DFT results

Within HSE12, a film, in (001) orientation, of Nb (niobium metal) (~14 Å thick) is found to have a calculated band gap E_g of 0.00 eV.
Within HISS, a (110)-oriented surface of cubic intermetallic TaIrZn2 (space group F-43m) (10.9 Å thick layer) is found to have a calculated band gap E_g of 0.00 eV.
hexagonal intermetallic Sc2HfZn6 (space group P6/mmm) was studied in DFT (r2SCAN), where its calculated band gap E_g equals 0.00 eV.
A sheet of MnTeMoO6 (space group P21212) (1 layer) was studied in HSE03 (remark: not the ground state), where its calculated band gap E_g equals 2.71 eV.
The (010) surface of La6CuSe5 (space group C2/m) (19.1 Å film) was studied in HSEsol, where its calculated band gap E_g equals 0.00 eV.
Within BEEF-vdW, hexagonal intermetallic Ni3Co (space group P6_3/mmc) is found to have a calculated band gap E_g of 0.00 eV.
Within HSEsol, orthorhombic P4 S1 Sc8 Se3 (space group Fmm2) is found to have a calculated band gap E_g of 0.00 eV.
The (100) surface of Sr2As (space group I4/mmm) (4.8 Å film) was studied in HSEsol (remark: doubtful: so small a gap may close between the k-points), where its calculated band gap E_g equals 0.08 eV.
A freestanding sheet of monoclinic iron cobalt telluride (FeCoTe4) (space group P2/m) (thickness of 2 layers) was studied in hybrid DFT (HSE06), where its calculated band gap E_g equals 0.00 eV.
Experiment gives bulk I1 O2 Pb1 Sb1 (alloy, I4/mmm) a band gap of 2.48 eV (UV/Vis diffuse reflectance). Within MS0, a (010)-oriented surface of monoclinic I1 O2 Pb1 Sb1 (space group P2_1/m) (10.6 Å thick layer) is found to have a calculated band gap E_g of 2.51 eV.
A film, in (100) orientation, of intermetallic SrMgAg (about 9 Å thick, orientation given in the ordered crystal's axes, with mercury in place of the outermost silver) was studied in hybrid DFT (HSE06), where its calculated band gap E_g equals 0.00 eV.
A (10-10)-oriented surface of trigonal strontium cadmium oxide (Sr2CdO3) (space group P-3m1) (12.3 Å thick layer) was studied in DFT (r2SCAN), where its calculated band gap E_g equals 1.85 eV.
A (010)-oriented surface of monoclinic intermetallic Ag2Al (space group P2_1/m) (7.5 Å thick layer) was studied in DFT (LDA), where its calculated band gap E_g equals 0.00 eV.
Within DFT (PBEsol), Zn3AlGa4 (space group R-3m) is found to have a calculated band gap E_g of 0.00 eV.
A film, in (100) orientation, of tantalum gallium carbide (Ta4Ga2C) (about 7 Å thick, orientation given in the ordered crystal's axes, with niobium in place of the outermost tantalum) was studied in hybrid DFT (HSE06), where its calculated band gap E_g equals 0.00 eV.
Within HSE03+SOC, the (110) surface of HgTl (space group Pm-3m) (5.3 Å film) is found to have a calculated band gap E_g of 0.00 eV.
Within DFT (r2SCAN), triclinic Al1 As6 Ga7 In4 P6 (space group P1) is found to have a calculated band gap E_g of 0.75 eV.
A (101)-oriented surface of tetragonal calcium tin phosphide (Ca4SnP) (space group P4/mmm) (16.4 Å thick layer) was studied in HISS+SOC, where its calculated band gap E_g equals 0.00 eV.
Experiment gives bulk Cu2O (Pn-3m) a band gap of 2.1 eV (298 K). Within DFT (r2SCAN), a (311)-oriented surface of cubic Cu2O (dicopper oxide) (space group Pn-3m) (6.4 Å thick layer) is found to have a calculated band gap E_g of 0.75 eV.
A film, in (100) orientation, of P1 S2 Sc4 Si1 (thickness ~10 Å, Lu replacing the outermost Sc atoms) was studied in hybrid DFT (HSE06), where its calculated band gap E_g equals 0.00 eV.
In experiments on Mg0.5Zn0.5O (alloy), the band gap is 4.5 eV (film). Within PBEsol+D3(BJ), a (100)-oriented surface of tetragonal ordered Mg0.5Zn0.5O (space group P-4m2) (4.9 Å thick layer) is found to have a calculated band gap E_g of 1.96 eV.
Ce2Pd2In (space group P4/mbm) was studied in DFT (PBEsol), where its calculated band gap E_g equals 0.00 eV.
hexagonal intermetallic Sc3RuGa2Al3 (space group P-62m) was studied in HISS, where its calculated band gap E_g equals 0.00 eV.
A film, in (010) orientation, of intermetallic W5Ag (≈14-Å-thick layer, film plane {100} in the underlying cubic frame) was studied in HSE12s, where its calculated band gap E_g equals 0.00 eV.